DFT results

Within r²SCAN, Zr<sub>2</sub>NbGe<sub>6</sub> (space group No. 21) is found to have a volume of 17.4 Å³ per atom. La<sub>2</sub>YRh<sub>9</sub> (space group No. 166) was studied in r²SCAN, where its volume equals 17.8 Å³ per atom. CaMoRuP2 (space group I-4m2) was studied in r²SCAN, where its volume equals 16.8 Å³ per atom. Within r²SCAN, Mg<sub>2</sub>FeRh<sub>5</sub>B<sub>2</sub> (space group No. 127) is found to have a volume of 12.6 Å³ per atom. ZrRhIrSn (space group No. 119) was studied in r²SCAN, where its volume equals 17.0 Å³ per atom. Hf<sub>4</sub>InGeN<sub>2</sub> (space group No. 187) was studied in r²SCAN, where its volume equals 15.9 Å³ per atom. C<sub>12</sub>H<sub>13</sub>NO<sub>3</sub> (space group No. 4) was studied in r2SCAN+rVV10, where its volume equals 8.8 Å³ per atom. Within r²SCAN, platinum monoboride (space group No. 164) is found to have a volume of 11.6 Å³ per atom. Experimentally, PtB (P63/mmc) has a volume of 9.91 Å³/atom (diffraction). Pd<sub>3</sub>Bi<sub>2</sub>As<sub>2</sub> (space group No. 14) was studied in r²SCAN, where its volume equals 21.5 Å³ per atom. NaInTe<sub>2</sub> (space group No. 140) was studied in r2SCAN+rVV10, where its volume equals 30.8 Å³ per atom. In experiments on it, the volume is 31.53 Å³/atom (diffraction). YCu<sub>2</sub>Sb<sub>2</sub>O<sub>4</sub>S<sub>2</sub> (space group No. 139) was studied in r2SCAN+rVV10, where its volume equals 14.9 Å³ per atom. Hf<sub>5</sub>Ru<sub>4</sub>Pd (space group No. 123) was studied in r²SCAN, where its volume equals 17.1 Å³ per atom. Within r²SCAN, WMnNi<sub>14</sub> (space group No. 123) is found to have a volume of 11.0 Å³ per atom. AlH<sub>2</sub>Cl<sub>3</sub> (space group No. 63) was studied in r2SCAN+rVV10, where its volume equals 19.7 Å³ per atom. Within r²SCAN, Cu14AuZn (space group Amm2) is found to have a volume of 12.0 Å³ per atom. Within r²SCAN, rhombohedral Gd2Fe17 (space group R-3m) is found to have a volume of 13.8 Å³ per atom. As measured, it has a volume of 13.77 Å³/atom (diffraction). Within r²SCAN, NbPd<sub>6</sub>Bi (space group No. 123) is found to have a volume of 16.3 Å³ per atom. La<sub>2</sub>HfCo (space group No. 62) was studied in r²SCAN, where its volume equals 26.0 Å³ per atom. Cu<sub>3</sub>Au<sub>3</sub>Zn<sub>2</sub> (space group No. 71) was studied in r²SCAN, where its volume equals 14.3 Å³ per atom. CsAu<sub>5</sub>Ga<sub>9</sub> (space group No. 194) was studied in r²SCAN, where its volume equals 20.8 Å³ per atom. Within r2SCAN+rVV10, Cs<sub>2</sub>KCa<sub>2</sub>Cl<sub>7</sub> (space group No. 139) is found to have a volume of 32.5 Å³ per atom. C<sub>17</sub>H<sub>12</sub>ClN<sub>3</sub>O<sub>5</sub> (space group No. 2) was studied in r2SCAN+rVV10, where its volume equals 10.2 Å³ per atom. Rb2CrF8 (space group C2/m) was studied in r²SCAN, where its volume equals 19.3 Å³ per atom. Fr<sub>2</sub>KV<sub>3</sub>F<sub>12</sub> (space group No. 148) was studied in r2SCAN+U, where its volume equals 17.3 Å³ per atom.